Hg2AuBi (F-43m), at 1.5 GPa by PBE -> calculated band gap 0.00 eV
WHfSi2 (Pmc21) by LAK -> calculated band gap 0.00 eV
α-HGaO2 (Pnma), -0.75% uniaxial strain along [010] by HSE06@PBE -> calculated band gap 5.40 eV [experiment: HGaO2 (Pnma): band gap 4.9 eV (nanostructure, UV-vis absorption)]
ordered Sn0.5Si0.5O2 (I-4, tetragonal) by HSEsol -> calculated band gap 4.87 eV
ordered WSe0.5Te1.5 (P3m1, trigonal) by HSE06 -> calculated band gap 1.06 eV
Ru2PtNi (Cmmm) by r2SCAN -> calculated band gap 0.00 eV
ordered NiSbS1.5Se1.5 (R3, rhombohedral) by LDA -> calculated band gap 0.00 eV
Na3V6N11 (P4bm) by r2SCAN -> calculated band gap 1.02 eV
Si by optB86b-vdW -> calculated band gap 0.62 eV [experiment: band gap 1.11 eV (300 K)]
Au2CuSn3 (Cm), -3% biaxial strain in the (010) plane by PBEsol+D3(BJ) -> calculated band gap 0.00 eV
CdI2-type SnSe2, +1.5% shear strain between [1-100] and [11-20] by PBE+D3 -> calculated band gap 0.33 eV [experiment: unstrained SnSe2 (1T layered hexagonal (trigonal), P-3m1): band gap 1.0 eV (optical absorption)]
NaCl-type KI, at 3 GPa by PBEsol -> calculated band gap 4.28 eV [experiment: KI (B1 (NaCl-type), Fm-3m) at ambient pressure: band gap 6.2 eV]
HgZnTe2 (P-4m2) by revPBE -> calculated band gap 0.23 eV
Al3PAs2 (Imm2, orthorhombic) by LDA -> calculated band gap 1.30 eV
ordered Ta0.5Nb0.5P (P-6m2, hexagonal) by PBEsol+SOC -> calculated band gap 0.00 eV
BiGaO3 (P6_3/mmc, hexagonal), at 3 GPa by PBE -> calculated band gap 1.39 eV
GaAl2As3 (P3m1, trigonal) by GW (G0W0@PBE) -> calculated band gap 1.90 eV
SnSi6Ge7 (R3m, rhombohedral), +2% uniaxial strain along [0001] by HSE06 -> calculated band gap 0.23 eV
KLiNb2O6 (R3) by HSE06@PBE -> calculated band gap 5.98 eV
ordered NaMg0.5Zn0.5As (P-4m2, tetragonal) by GW (G0W0@LDA) -> calculated band gap 1.03 eV
In2Al5PAs6 (Cm, monoclinic), +1.8% shear strain between [100] and [010] by HSE06@PBE -> calculated band gap 1.88 eV
ordered MoS0.5SeTe0.5 (P3m1, trigonal), at 2 GPa by PBE0 -> calculated band gap 1.46 eV
ordered In0.375Al0.625Sb (Cm, monoclinic) by PBEsol -> calculated band gap 0.69 eV
Al3N2As (P3m1, trigonal) by PBEsol -> calculated band gap 0.00 eV